Crystal	Space group	Case	Method	Remark	Result	observed
Y2O3	R-3c	-1.5% biaxial strain in the (0001) plane	GLLB-SC	doubtful	directional harmonic mean hole mass ⟨1/mh*⟩⁻¹ 1.860 mₑ	-
24R-SiC	-	-	GFN1-xTB (tight binding)	-	directional harmonic mean hole mass ⟨1/mh*⟩⁻¹ 0.912 mₑ	SiC (phase not stated): hole mass 1 m_e (mean value)
GaBS2	P-6m2, no. 187	-	DFT (LDA)	-	directional harmonic mean hole mass ⟨1/mh*⟩⁻¹ 0.730 mₑ	-
CdPO3	R3, no. 146	+2.4% uniaxial strain along [0001]	DFT (LDA)	doubtful	directional harmonic mean hole mass ⟨1/mh*⟩⁻¹ 5.115 mₑ	-
Sr2HfTiO6	P4/mmm	-	DFT (PBEsol)	doubtful	directional harmonic mean hole mass ⟨1/mh*⟩⁻¹ 1.258 mₑ	-
InNbC2	P63mc, no. 186	+2.4% biaxial strain in the (11-20) plane, other dimensions held	DFT (PBEsol)	doubtful	directional harmonic mean hole mass ⟨1/mh*⟩⁻¹ 0.761 mₑ; E_strained − E_unstrained 16.08 meV/atom	-
β-CrPO4	-	+3% biaxial strain in the (001) plane, other dimensions held	DFT (r2SCAN)	not the ground state	directional harmonic mean hole mass ⟨1/mh*⟩⁻¹ 2.261 mₑ; largest local spin magnetic moment μ_spin 2.875 μ_B; E_strained − E_unstrained 20.06 meV/atom; avg. in-plane stress (+ = tension) 10.45 GPa	unstrained CrPO4 (Cmcm): ordered moment 2.55 μB (for Cr, 5 K, powder neutron diffraction)
Sn2GeSiO8	I-4, no. 82	-	DFT (PBE)	doubtful	directional harmonic mean hole mass ⟨1/mh*⟩⁻¹ 0.852 mₑ	-
InAlO3	P63/mmc	-	DFT (r2SCAN)	-	directional harmonic mean hole mass ⟨1/mh*⟩⁻¹ 1.469 mₑ	-
K3LaCl6	Fm-3m, no. 225	-	vdW-DF-cx	doubtful	directional harmonic mean hole mass ⟨1/mh*⟩⁻¹ 2.622 mₑ	-
LiBiO3	R-3, no. 148	-	revPBE	-	directional harmonic mean hole mass ⟨1/mh*⟩⁻¹ 3.673 mₑ; polycrystalline shear modulus in the Voigt-Reuss-Hill approximation 20.22 GPa; VRH-averaged elastic modulus E 53.85 GPa; C11 139.2 GPa; C12 63.49 GPa	-
Ba2BiTaO6	Pmm2, no. 25	-	GLLB-SC	doubtful	directional harmonic mean hole mass ⟨1/mh*⟩⁻¹ 1.264 mₑ	-
Ge3Br2I4	P-3m1, no. 164	-	optB88-vdW	-	directional harmonic mean hole mass ⟨1/mh*⟩⁻¹ 1.560 mₑ; polycrystalline shear modulus in the Voigt-Reuss-Hill approximation 9.12 GPa; VRH-averaged elastic modulus E 23.47 GPa; C11 39.49 GPa; C12 13.22 GPa	-
YBi2O4Cl	P4/mmm, no. 123	+2.25% uniaxial strain along [001]	DFT (LDA)	doubtful	directional harmonic mean hole mass ⟨1/mh*⟩⁻¹ 0.896 mₑ	-
Na2PdF6	Fm-3m, no. 225	-	DFT (PBEsol)	doubtful	directional harmonic mean hole mass ⟨1/mh*⟩⁻¹ 3.422 mₑ	-
PbHgSSe	R3m, no. 160	-	WC	-	directional harmonic mean hole mass ⟨1/mh*⟩⁻¹ 0.534 mₑ	-
MgCdZn2S4	Amm2, no. 38	+3.6% biaxial strain in the (010) plane, other dimensions held	WC	-	directional harmonic mean hole mass ⟨1/mh*⟩⁻¹ 0.413 mₑ	-
SnSi5C6	R3	-	DFT (PBEsol)	-	directional harmonic mean hole mass ⟨1/mh*⟩⁻¹ 0.637 mₑ	-
BaSrZr2O6	Imm2, no. 44	-1% biaxial strain in the (010) plane	DFT (PBEsol)	doubtful	directional harmonic mean hole mass ⟨1/mh*⟩⁻¹ 2.366 mₑ	-
GaSb	-	-	TASK	-	directional harmonic mean hole mass ⟨1/mh*⟩⁻¹ 0.091 mₑ	hole mass 0.06 m_e (smallest effective mass)
ordered Cd0.2Zn0.8S	I-4m2, no. 119	-	DFT (r2SCAN)	-	directional harmonic mean hole mass ⟨1/mh*⟩⁻¹ 0.403 mₑ	-
ordered AlAs0.8Sb0.2	R3m, no. 160	-	DFT (PBE)	-	directional harmonic mean hole mass ⟨1/mh*⟩⁻¹ 0.262 mₑ	-
ordered GaSe0.5S0.5	P-6m2, no. 187	-	PBE+D3(BJ)	-	directional harmonic mean hole mass ⟨1/mh*⟩⁻¹ 0.295 mₑ	-
HfAsI	P3m1, no. 156	-	WC	-	directional harmonic mean hole mass ⟨1/mh*⟩⁻¹ 1.025 mₑ	-
Sr2HfPbO6	Fm-3m, no. 225	-	DFT (r2SCAN)	doubtful	directional harmonic mean hole mass ⟨1/mh*⟩⁻¹ 1.278 mₑ	-
ordered GaP0.2As0.8	R3m, no. 160	-	DFT (LDA)	-	directional harmonic mean hole mass ⟨1/mh*⟩⁻¹ 0.081 mₑ	-
ordered Ge0.375Si0.625	Pm, no. 6	-	DFT (PBEsol)	-	directional harmonic mean hole mass ⟨1/mh*⟩⁻¹ 0.169 mₑ	-
Pb2HfTiO6	Amm2, no. 38	-	mBJ	-	directional harmonic mean hole mass ⟨1/mh*⟩⁻¹ 0.658 mₑ	-
ordered Mg0.75Zn0.25O	Imm2, no. 44	-2% uniaxial strain along [100]	DFT (PBEsol)	-	directional harmonic mean hole mass ⟨1/mh*⟩⁻¹ 1.911 mₑ; E_strained − E_unstrained 1.029 meV/atom; applied uniaxial stress (σ > 0 for tension) -1.746 GPa	-
ordered Si0.5Ge2.5N4	Pm, no. 6	+0.8% biaxial strain in the (001) plane	RPBE	doubtful	directional harmonic mean hole mass ⟨1/mh*⟩⁻¹ 1.671 mₑ	-
ordered InCl0.75Br0.25	P4/mmm, no. 123	-	DFT (PBEsol)	doubtful	directional harmonic mean hole mass ⟨1/mh*⟩⁻¹ 0.181 mₑ	-
WMo3S6Se2	Cm, no. 8	at 6 GPa	GFN1-xTB (tight binding)	-	directional harmonic mean hole mass ⟨1/mh*⟩⁻¹ 0.691 mₑ	-